First-principles data

compound  symmetry  case  theory  theoretical band gap [eV]  experiment
InGaN2  No. 122  -  DFT-LDA  0.63  In0.5Ga0.5N (alloy, wurtzite, P63mc): band gap = 1.75 eV (film, 295 K, optical absorption)
AlSb  -  -1.5% [110] uniaxial strain  HSE06 hybrid DFT  1.68  unstrained AlSb (F-43m): band gap = 1.58 eV (indirect)
GaP  -  under an applied pressure of 1 GPa  PBE0@PBE  2.88  GaP (F-43m): band gap = 2.25 eV (p-type)
Zn3STe2  I-4m2  -  PBE0@PBE  2.73  -
ZnSiN2  P3m1  +2% biaxial strain in the (0001) plane  GW (G0W0 from PBE)  1.75  -
B2 ZrRu  -  -  DFT-LDA  0.00  -
CdTe  -  -  PBE0  2.25  band gap = 1.44 eV (cubic, direct)
SrPb3  Pm-3m  -  r2SCAN meta-GGA  0.00  band gap = 0 eV (a metal, no gap)
TiHfSi  No. 160  -  DFT (PBEsol)  0.00  -
NaNCO  R3m  +0.5% biaxial strain in the (0001) plane  r2SCAN meta-GGA  4.99  -
Re3Ta2  No. 166  -  r2SCAN meta-GGA  0.00  Re3Ta2 (phase not stated): band gap = 0 eV (a metal, no gap)
Ti2CGe MAX phase  P63/mmc  -0.75% uniaxial strain along [0001]  RPBE  0.00  unstrained Ti2CGe (P63/mmc): band gap = 0 eV (a metal, no gap)
1T-SnSe2  P-3m1  -  HSE06@PBE  0.87  band gap = 1.0 eV
Ti4V2CN  P-3m1  on the lattice of Ti4Al2CN  DFT (PBEsol)  0.00  -
Mo2NbTa  No. 225  lattice fixed to that of TaWMo2  r2SCAN meta-GGA  0.00  -
ZnBeSeTe  No. 156  -0.75% isotropic strain within the (0001) plane  HSE06@PBE  2.24  -
InP  -  -  GW (G0W0 from PBE)  1.19  band gap = 1.3 eV (sphalerite)
bcc Rb  -  under an applied pressure of 4.5 GPa  DFT (PBE)  0.00  Rb (Im-3m) at ambient pressure: band gap = 0 eV (a metal, no gap)
RhAg3  No. 187  -  DFT (PBEsol)  0.00  -
antifluorite Li2Se  -  +1.5% isotropic strain within the (001) plane  DFT (PBEsol)  2.73  -
OsAsS  P21/c  on the lattice of FeAsS  DFT-LDA  1.24  -
CdMg2  No. 225  -  DFT (PBEsol)  0.00  -
GaAlN2  P4/mmm  at 20 GPa  HSE06@PBE  2.93  -
AlScN2  No. 156  -  HSE06 hybrid DFT  4.58  -